Computed values

When trigonal GaAlAs₂ [P3m1] is calculated with HSE06@PBE, the calculated band gap is 1.46 eV.

We ran DFT (PBEsol) on orthorhombic Hg₂STe [Pmmn] and found that its mean atomic volume is 23.7 A^3/atom.

When tetragonal ScAlN₂ [P4/mmm] (ε_biax = +2% in the (001) plane) is calculated with WC, the E_strain is 10.26 meV atom⁻¹ and the direction-averaged in-plane stress σ_ip (positive for tension) is 8.028 GPa.

When hexagonal MoP [P6₃/mmc] is calculated with vdW-DF-cx, the average DOS within approximately ±0.2 eV of the Fermi level is 0.979 states/eV per atom and the energy relative to the WC-type phase is 695.6 meV atom⁻¹.

When SnGeO4 [Pmn21] (-2.4% biaxial strain in the (001) plane) is calculated with DFT (PBE), the length of lattice vector a is 3.019 angstrom, the unit-cell parameter b is 9.115 angstrom, the cell length c is 4.769 angstrom, the calculated density is 6.462 g/cc, the mean nearest-neighbour (NN) spacing is 1.957 angstrom and the min. Sn–1NN distance is 2.026 angstrom.

We ran GW (G0W0 from PBEsol) on wurtzite AlAs [P63mc] (+1.5% shear strain between [0001] and [11-20]) (remark: doubtful: the k-points may have missed a band edge, or a crossing of bands) and found that its calculated band gap is 2.31 eV. Experiment gives unstrained AlAs (F-43m) a band gap of 2.16 eV (298 K).

When cubic Cs₂AuInBr₆ [Fm-3m] is calculated with SevenNet-0 (machine-learned potential) (remark: without LO-TO splitting), the highest phonon wavenumber at q = 0 (without LO–TO splitting) is 138 cm-1.

When hcp Pt is calculated with DFT-LDA, the mean atomic volume is 14.8 A^3/atom. Experimentally, Pt (Fm-3m) has a volume of 15.09 Å³/atom (diffraction).

When rhombohedral Bi₂Te₃ [R-3m] is calculated with GFN1-xTB (tight binding), the elastic stiffness coefficient c44 is 40.07 GPa and the Hill-averaged Poisson ratio is 0.362. As measured, Bi2Te3 (R-3m) has a C44 of 25 GPa (Brillouin scattering near the c axis).

When tetragonal TeBr₂ [P4₂/mnm] (under an applied pressure of 4 GPa) is calculated with PBEsol+D3(BJ), the calculated band gap is 0.16 eV.

When MgZnHfSnO6 [R3] (+2.4% uniaxial strain along [0001]) is calculated with DFT (PBEsol), the calculated E_g^dir is 3.105 eV.

We ran r2SCAN meta-GGA on ferrite (Fe) and found that its elastic stiffness coefficient c12 is 144.0 GPa, its elastic stiffness coefficient c44 is 96.58 GPa, its largest local magnetic moment (spin contribution) is 2.736 μ_B, its Hill-averaged Poisson ratio is 0.329, its longitudinal acoustic velocity (polycrystalline average) is 5.685 km/s and its transverse acoustic velocity v_T in polycrystalline form is 2.872 km/s. Experiment gives it a C12 of 136 GPa (single crystal, 300 K), a C44 of 116 GPa (α, 298 K), an ordered moment of 2.18 μB (for Fe, spin moment, 3d plus 4s, neutron diffraction), a Poisson's ratio of 0.29 (α, bcc), a longitudinal speed of sound of 5900 m/s (298 K) and a transverse speed of sound of 3224 m/s, or 3.224 km/s (293 K).

We ran PBE+D3(BJ) on rhombohedral NbSSe [R3m] (in the MoSSe lattice) and found that its bulk elastic modulus is 68 GPa.

When IrCo5 [Amm2] (at 3 GPa) is calculated with DFT (PBE), the length of lattice vector a is 4.076 angstrom, the unit-cell parameter b is 2.567 angstrom, the cell length c is 13.10 angstrom, the calculated density is 11.80 g/cc, the mean nearest-neighbour (NN) spacing is 2.477 angstrom and the min. Ir–1NN distance is 2.524 angstrom.

When a freestanding sheet of C (-0.5% in-plane uniaxial strain perpendicular to the shortest lattice vector) is calculated with DFT (PBE) (remark: doubtful: the k-mesh, or the interpolation on it, may be too coarse; without LO-TO splitting), the highest phonon wavenumber at q = 0 (without LO–TO splitting) is 1595 cm-1.

We ran HSE06+D3(BJ) on orthorhombic NaAgS [Pnma] (under an applied pressure of 8 GPa) and found that its calculated E_g^dir is 1.292 eV.

When orthorhombic TaSi [Pnma] is calculated with DFT (PBEsol), the E_form is -0.47 eV/atom.

We ran DFT (PBE) on orthorhombic TiTa [Cmmm] (-1.2% [100] uniaxial strain) and found that its d_max from Ta to its first coordination shell is 2.841 angstrom and its average transverse strain is 0.515 %.

We ran Tersoff (force field) on rhombohedral Si₃C [R3m] (-2% [0001] uniaxial strain) and found that its wavenumber of the lowest-lying optical phonon at the Brillouin zone centre (negative if imaginary) is 229.2 cm-1.

We ran DFT-LDA on trigonal Mg₃S₂Se [P-3m1] (ε_biax = -2% in the (11-20) plane) and found that its wavenumber of the lowest-lying optical phonon at the Brillouin zone centre (negative if imaginary) is 119.5 cm-1 and its average ε_∞ is 5.889.

When orthorhombic CrVO₄ [Cmmm] is calculated with DFT (PBE), the magnetic moment per atom is 0.50 μB per atom.

We ran DFT (PBEsol) on trigonal Se and found that its calculated band gap is 0.91 eV. In experiments on it, the band gap is 1.8 eV (298 K).

When orthorhombic Hf₂GeNbO₈ [Amm2] is calculated with PET-OMat-S (machine-learned potential) (remark: without LO-TO splitting), the highest phonon wavenumber at q = 0 (without LO–TO splitting) is 725 cm-1.

We ran r2SCAN0 on hexagonal AlBNAs [P-6m2] (in the AlBNP lattice) (remark: doubtful: the k-mesh, or the interpolation on it, may be too coarse) and found that its calculated E_g^dir is 1.706 eV.